Simulation summary

CaCu2O4 (I4_1/a, tetragonal), Mg(Ca) defect, 1 in 4 by PBEsol => calculated widest gap near the Fermi level 0.581 eV, calculated gap between filled and empty levels 0.581 eV
AlAs3Ga5P3 (P3m1, trigonal), H(i)^{0} defect, 36-atom cell by PBEsol => calculated widest gap near the Fermi level 0.820 eV, calculated gap between filled and empty levels 0.000 eV
antifluorite magnesium methanide, Se(Mg) defect, 2.5% Se by HSE06 => calculated widest gap near the Fermi level 1.196 eV, calculated gap between filled and empty levels 1.196 eV
S4Se2Zr3 (P-3m1, trigonal), Te(Se) defect, 1 in 14 by r2SCAN+D3(BJ) => calculated widest gap near the Fermi level 0.700 eV, calculated gap between filled and empty levels 0.700 eV
AsGa4InSb4 (Cm, monoclinic), As(Ga)^{0} defect (site 4 of 4), 30-atom cell by HSE06 (remark: doubtful: the k-points may have missed a band edge, or a crossing of bands) => calculated widest gap near the Fermi level 0.749 eV, calculated gap between filled and empty levels 0.749 eV
Rb2KNbO4 (I-42m), neutral K-on-Rb antisite, 40-atom cell by PBEsol => calculated widest gap near the Fermi level 3.321 eV, calculated gap between filled and empty levels 3.321 eV
As2Ga3In3P4 (Pmm2, orthorhombic), Va(In)^{0} defect (next to 2 As and 2 P), 24-atom cell by r²SCAN => calculated widest gap near the Fermi level 0.236 eV, calculated gap between filled and empty levels 0.000 eV
Al2GaInP4 (I-4, tetragonal), Cd(Al) defect (site 2 of 2), 1 in 10 by optB88-vdW => calculated widest gap near the Fermi level 1.702 eV, calculated gap between filled and empty levels 0.000 eV
Ge4S3Sn3Te4 (Cm, monoclinic), As(Te) defect (site 1 of 4), 8.33% As by rev-vdW-DF2 => calculated widest gap near the Fermi level 0.243 eV, calculated gap between filled and empty levels 0.000 eV
AlGaO3 (Cm, monoclinic), Pb(Ga) defect (site 2 of 3), 1 in 9 by r2SCANh => calculated widest gap near the Fermi level 2.005 eV, calculated gap between filled and empty levels 0.852 eV, net spin moment of the cell 1 μB, largest spin moment on one atom 0.224 μB; vs measured: AlGaO3 (alloy, R-3c): band gap = 6.45 eV (film, XPS energy-loss onset)
KTe2Y (R-3m, rhombohedral), Sb(Te) defect, 1 in 14 by HSE06 => calculated widest gap near the Fermi level 1.678 eV, calculated gap between filled and empty levels 0.000 eV
Ca2SnGeSe4 (P2/m) by optB88-vdW => calculated widest gap near the Fermi level 1.051 eV, calculated gap between filled and empty levels 1.051 eV
In2Al2PSb3 (P-4m2), neutral Sb-on-P antisite, 32-atom cell by HSE06 => calculated widest gap near the Fermi level 1.140 eV, calculated gap between filled and empty levels 1.140 eV
Sb2Sr2Zn (Ibam, orthorhombic) by r²SCAN => calculated widest gap near the Fermi level 0.228 eV, calculated gap between filled and empty levels 0.228 eV
AgBaTe3Y (Cmcm, orthorhombic), Bi(Te) defect (3-fold site), 1 in 18 by HSE06 => calculated widest gap near the Fermi level 1.049 eV, calculated gap between filled and empty levels 0.000 eV
ordered Hg0.25Zn0.75S (P-43m, cubic), Cl(S) defect, 1 in 16 by HSE06 => calculated widest gap near the Fermi level 2.231 eV, calculated gap between filled and empty levels 0.000 eV